Computed values

## C12H14Cl2O5S (P-1)
r²SCAN+rVV10 shifted to the HSE06 gap results
static refractive index n(0): 1.75
clamped-ion dielectric permittivity ε(∞): 3.07
n at 589 nm: 1.81
long-wavelength refractive-index anisotropy: 0.194
optical birefringence at 589 nm: 0.232
V_d: 15

## Ba₂YInSe₅ (Cmc2₁)
r²SCAN+rVV10 shifted to the HSE06 gap results
static refractive index n(0): 2.47
clamped-ion dielectric permittivity ε(∞): 6.09
n at 589 nm: 2.72
long-wavelength refractive-index anisotropy: 0.063
optical birefringence at 589 nm: 0.084
direct-transition absorption onset at α = 1 × 10⁴ cm⁻¹: 2.16 eV

## barium diselenide (C2/c)
r²SCAN+rVV10 shifted to the HSE06 gap results
static refractive index n(0): 2.51
clamped-ion dielectric permittivity ε(∞): 6.32
n at 589 nm: 3.21
long-wavelength refractive-index anisotropy: 0.848
optical birefringence at 589 nm: 1.903
direct-transition absorption onset at α = 1 × 10⁴ cm⁻¹: 1.97 eV

## Lu2Ti4O11 (C2/c)
r²SCAN shifted to the HSE06 gap results
static refractive index n(0): 2.17
clamped-ion dielectric permittivity ε(∞): 4.70
n at 589 nm: 2.23
long-wavelength refractive-index anisotropy: 0.119
optical birefringence at 589 nm: 0.132
V_d: 27

## Li4CrPaO6 (C2)
r²SCAN+U shifted to the HSE06 gap results
static refractive index n(0): 1.92
clamped-ion dielectric permittivity ε(∞): 3.70
n at 589 nm: 1.96
long-wavelength refractive-index anisotropy: 0.105
optical birefringence at 589 nm: 0.114
V_d: 40

## ordered CuBr₁.₅Cl₀.₅ (C2/m)
r²SCAN+rVV10 shifted to the HSE06 gap results
static refractive index n(0): 2.25
clamped-ion dielectric permittivity ε(∞): 5.08
n at 589 nm: 2.75
long-wavelength refractive-index anisotropy: 0.624
optical birefringence at 589 nm: 1.384
direct-transition absorption onset at α = 1 × 10⁴ cm⁻¹: 2.19 eV

## palladium(II) nitrate (P2₁/c)
r²SCAN+rVV10 shifted to the HSE06 gap results
static refractive index n(0): 1.93
clamped-ion dielectric permittivity ε(∞): 3.71
n at 589 nm: 1.99
long-wavelength refractive-index anisotropy: 0.130
optical birefringence at 589 nm: 0.148
V_d: 19

## SrNbSi₂O₇ (C2)
r²SCAN shifted to the HSE06 gap results
static refractive index n(0): 1.81
clamped-ion dielectric permittivity ε(∞): 3.28
n at 589 nm: 1.89
long-wavelength refractive-index anisotropy: 0.056
optical birefringence at 589 nm: 0.067
direct-transition absorption onset at α = 1 × 10⁴ cm⁻¹: 2.39 eV

## Cu2MgCr4S8 (R-3m)
r²SCAN shifted to the HSE06 gap results
static refractive index n(0): 3.00
clamped-ion dielectric permittivity ε(∞): 9.00
n at 589 nm: 3.58
long-wavelength refractive-index anisotropy: 0.008
optical birefringence at 589 nm: 0.119
direct-transition absorption onset at α = 1 × 10⁴ cm⁻¹: 1.66 eV

## C10H6N4O5Zn (P-1)
r²SCAN+rVV10 shifted to the HSE06 gap results
static refractive index n(0): 1.97
clamped-ion dielectric permittivity ε(∞): 3.88
n at 589 nm: 2.10
long-wavelength refractive-index anisotropy: 0.587
optical birefringence at 589 nm: 0.717
direct-transition absorption onset at α = 1 × 10⁴ cm⁻¹: 2.66 eV

## TlIn2Br3 (P21/m)
r²SCAN+rVV10 shifted to the HSE06 gap results
static refractive index n(0): 2.55
clamped-ion dielectric permittivity ε(∞): 6.51
n at 589 nm: 2.89
long-wavelength refractive-index anisotropy: 0.149
optical birefringence at 589 nm: 0.310
direct-transition absorption onset at α = 1 × 10⁴ cm⁻¹: 2.29 eV

## ScHBrCl (P-6m2)
r²SCAN+rVV10 shifted to the HSE06 gap results
static refractive index n(0): 2.19
clamped-ion dielectric permittivity ε(∞): 4.78
n at 589 nm: 2.28
long-wavelength refractive-index anisotropy: 0.138
optical birefringence at 589 nm: 0.176
V_d: 18

## palladium sulfate (P4₂/m)
r²SCAN shifted to the HSE06 gap results
static refractive index n(0): 1.89
clamped-ion dielectric permittivity ε(∞): 3.57
n at 589 nm: 1.95
long-wavelength refractive-index anisotropy: 0.189
optical birefringence at 589 nm: 0.229
V_d: 19

## lithium orthotitanate (Cmcm)
r²SCAN shifted to the HSE06 gap results
static refractive index n(0): 1.77
clamped-ion dielectric permittivity ε(∞): 3.14
n at 589 nm: 1.80
long-wavelength refractive-index anisotropy: 0.068
optical birefringence at 589 nm: 0.073
V_d: 41

## BaV2SiO8 (C2/m)
r²SCAN shifted to the HSE06 gap results
static refractive index n(0): 1.94
clamped-ion dielectric permittivity ε(∞): 3.77
n at 589 nm: 1.99
long-wavelength refractive-index anisotropy: 0.065
optical birefringence at 589 nm: 0.068
V_d: 26

## HfGeS₄ (Cmc2₁)
r²SCAN+rVV10 shifted to the HSE06 gap results
static refractive index n(0): 2.71
clamped-ion dielectric permittivity ε(∞): 7.37
n at 589 nm: 3.02
long-wavelength refractive-index anisotropy: 0.249
optical birefringence at 589 nm: 0.347
direct-transition absorption onset at α = 1 × 10⁴ cm⁻¹: 1.92 eV

## Cs₂Rb₂CdAs₂ (R-3m)
r²SCAN+rVV10 shifted to the HSE06 gap results
static refractive index n(0): 2.33
clamped-ion dielectric permittivity ε(∞): 5.45
n at 589 nm: 3.02
long-wavelength refractive-index anisotropy: 0.503
optical birefringence at 589 nm: 0.936
direct-transition absorption onset at α = 1 × 10⁴ cm⁻¹: 2.03 eV

## BaAg₂SnSe₃S (P1)
r²SCAN+rVV10 shifted to the HSE06 gap results
static refractive index n(0): 2.61
clamped-ion dielectric permittivity ε(∞): 6.80
n at 589 nm: 2.91
long-wavelength refractive-index anisotropy: 0.197
optical birefringence at 589 nm: 0.307
direct-transition absorption onset at α = 1 × 10⁴ cm⁻¹: 2.21 eV

## ordered Cs₁.₅Rb₀.₅NaAs (P3m1)
r²SCAN+rVV10 shifted to the HSE06 gap results
static refractive index n(0): 2.63
clamped-ion dielectric permittivity ε(∞): 6.89
n at 589 nm: 3.25
long-wavelength refractive-index anisotropy: 0.081
optical birefringence at 589 nm: 0.124
direct-transition absorption onset at α = 1 × 10⁴ cm⁻¹: 1.19 eV

## Ca₂(BO₃)(OH)·H₂O (P1)
r²SCAN shifted to the HSE06 gap results
static refractive index n(0): 1.60
clamped-ion dielectric permittivity ε(∞): 2.56
n at 589 nm: 1.61
long-wavelength refractive-index anisotropy: 0.045
optical birefringence at 589 nm: 0.047
V_d: 63

## Na2AgBi (Cmcm)
r²SCAN+rVV10 shifted to the HSE06 gap results
static refractive index n(0): 3.64
clamped-ion dielectric permittivity ε(∞): 13.2
n at 589 nm: 4.17
long-wavelength refractive-index anisotropy: 0.942
optical birefringence at 589 nm: 1.287
direct-transition absorption onset at α = 1 × 10⁴ cm⁻¹: 1.14 eV

## platinum tetrafluoride (P2/c)
r²SCAN+rVV10 shifted to the HSE06 gap results
static refractive index n(0): 1.78
clamped-ion dielectric permittivity ε(∞): 3.17
n at 589 nm: 1.82
long-wavelength refractive-index anisotropy: 0.148
optical birefringence at 589 nm: 0.159
V_d: 29

## BaCa3F8 (Pm-3m)
r²SCAN shifted to the HSE06 gap results
static refractive index n(0): 1.48
clamped-ion dielectric permittivity ε(∞): 2.19
n at 589 nm: 1.49
V_d: 99
direct-transition absorption onset at α = 1 × 10⁴ cm⁻¹: 9.07 eV
calculated absorption edge offset above E_g: 0.49 eV

## Rb₂(O₂)F₆ (P1)
r²SCAN shifted to the HSE06 gap results
static refractive index n(0): 1.81
clamped-ion dielectric permittivity ε(∞): 3.27
n at 589 nm: 2.01
long-wavelength refractive-index anisotropy: 0.771
optical birefringence at 589 nm: 1.100
V_d: 3.7

## Ra₂Fe(HP₂O₇)(P₂O₇) (P1)
r²SCAN+U shifted to the HSE06 gap results
static refractive index n(0): 1.69
clamped-ion dielectric permittivity ε(∞): 2.86
n at 589 nm: 1.71
long-wavelength refractive-index anisotropy: 0.029
optical birefringence at 589 nm: 0.031
V_d: 43

## LiAg₂PdCl₆ (P1)
r²SCAN shifted to the HSE06 gap results
static refractive index n(0): 2.23
clamped-ion dielectric permittivity ε(∞): 4.99
n at 589 nm: 2.16
long-wavelength refractive-index anisotropy: 0.173
optical birefringence at 589 nm: 0.325
direct-transition absorption onset at α = 1 × 10⁴ cm⁻¹: 1.74 eV

## C12H17NO7 (C2)
r²SCAN+rVV10 shifted to the HSE06 gap results
static refractive index n(0): 1.55
clamped-ion dielectric permittivity ε(∞): 2.41
n at 589 nm: 1.56
long-wavelength refractive-index anisotropy: 0.056
optical birefringence at 589 nm: 0.059
V_d: 71

## ordered AgCd₀.₅Zn₀.₅F₄ (P-1)
r²SCAN shifted to the HSE06 gap results
static refractive index n(0): 1.74
clamped-ion dielectric permittivity ε(∞): 3.03
n at 589 nm: 1.85
long-wavelength refractive-index anisotropy: 0.271
optical birefringence at 589 nm: 0.398
V_d: 5.5

## Cs₂NaAlP₂ (Ibam)
r²SCAN+rVV10 shifted to the HSE06 gap results
static refractive index n(0): 2.44
clamped-ion dielectric permittivity ε(∞): 5.96
n at 589 nm: 2.68
long-wavelength refractive-index anisotropy: 0.084
optical birefringence at 589 nm: 0.147
direct-transition absorption onset at α = 1 × 10⁴ cm⁻¹: 2.58 eV

## Rb₃PbCr₂Cl₉ (C2)
r²SCAN+U+rVV10 shifted to the HSE06 gap results
static refractive index n(0): 1.84
clamped-ion dielectric permittivity ε(∞): 3.40
n at 589 nm: 1.95
long-wavelength refractive-index anisotropy: 0.055
optical birefringence at 589 nm: 0.102
direct-transition absorption onset at α = 1 × 10⁴ cm⁻¹: 2.54 eV

## STO (Imma)
r²SCAN shifted to the HSE06 gap results
static refractive index n(0): 2.23
clamped-ion dielectric permittivity ε(∞): 4.97
n at 589 nm: 2.32
long-wavelength refractive-index anisotropy: 0.003
optical birefringence at 589 nm: 0.003
V_d: 18
experiment: SrTiO3 (Pm-3m): refractive index = 2.49 (average index); SrTiO3 (cubic perovskite, Pm-3m): electronic permittivity = 5.1 (single crystal, ellipsometry); SrTiO3 (phase not stated): size of the birefringence = 0.001 (single crystal, 99% 18O-substituted, ferroelectric, approximate low-temperature maximum, zero field, rotating analyzer)

## PbY₂CdO₆ (R3)
r²SCAN shifted to the HSE06 gap results
static refractive index n(0): 2.09
clamped-ion dielectric permittivity ε(∞): 4.37
n at 589 nm: 2.18
long-wavelength refractive-index anisotropy: 0.050
optical birefringence at 589 nm: 0.053
V_d: 15